Ba3NiSb2O9 (P63mc)
functional: r2SCANh
cell length a: 5.790 Å
c-axis lattice parameter: 14.280 Å
measured: a = 5.837, c = 14.392 Å (hexagonal elpasolite, X-ray diffraction)

orthorhombic lithium gallium selenide
functional: vdW-DF3-opt2
cell length a: 6.892 Å
unit cell dimension b: 8.236 Å
c-axis lattice parameter: 6.601 Å
measured: a = 6.832, b = 8.237, c = 6.535 Å (diffraction, on the paper's own axes)

half-Heusler TiCoSn
functional: optB86b-vdW
cell length a: 5.904 Å
measured: a = 6.009 Å (diffraction)

γ-germanium nitride
functional: rev-vdW-DF2
cell length a: 8.277 Å
measured: a = 8.213 Å (powder, X-ray diffraction)

2H-MoSe2 (P63/mmc)
functional: DFT-HSE06
cell length a: 3.281 Å
c-axis lattice parameter: 14.951 Å
measured: a = 3.285, c = 12.921 Å (2H, XRD)

sulvanite (Cu3VS4)
functional: DFT (LDA)
cell length a: 5.243 Å
measured: a = 5.391 Å (sulvanite, X-ray diffraction)

BaGd2ZnO5 (Pnma)
functional: HSEsol
cell length a: 12.352 Å
unit cell dimension b: 5.709 Å
c-axis lattice parameter: 7.089 Å
measured: a = 12.494, b = 5.774, c = 7.157 Å (powder X-ray Rietveld refinement, on the paper's own axes)

IrGe (Pnma)
functional: HSEsol
cell length a: 5.565 Å
unit cell dimension b: 3.443 Å
c-axis lattice parameter: 6.290 Å
measured: a = 5.611, b = 3.49, c = 6.281 Å (diffraction, on the paper's own axes)

gadolinium gallium garnet (Gd3Ga5O12)
functional: PBE0
cell length a: 12.379 Å
measured: a = 12.383 Å (cubic, single crystal)

A15 Cr3Ga
functional: SCAN
cell length a: 4.825 Å
measured: a = 4.645 Å (Cr3Si type)

Na7Co2O6 (C2/c)
functional: revPBE+D3
cell length a: 14.562 Å
unit cell dimension b: 5.713 Å
c-axis lattice parameter: 10.511 Å
lattice angle β: 106.30 deg

rhombohedral CsGeCl3 (R3m)
functional: vdW-DF2
cell length a: 7.750 Å
c-axis lattice parameter: 9.776 Å

CeCoIn5 (P4/mmm)
functional: AM05
cell length a: 4.551 Å
c-axis lattice parameter: 7.414 Å
measured: a = 4.613, c = 7.551 Å (time-of-flight neutron powder diffraction)

L12 TiRh3
functional: revPBE+D3
cell length a: 3.786 Å
measured: a = 3.823 Å (AuCu3 type, alloys with 73 to 80 at.% Rh)

cubic lanthanum oxide
functional: DFT (LDA)
cell length a: 11.195 Å
measured: a = 11.327 Å (cubic)

scheelite-type strontium molybdate (I41/a)
functional: r2SCAN0
cell length a: 5.389 Å
c-axis lattice parameter: 11.919 Å
measured: a = 5.39, c = 12.02 Å (tetragonal)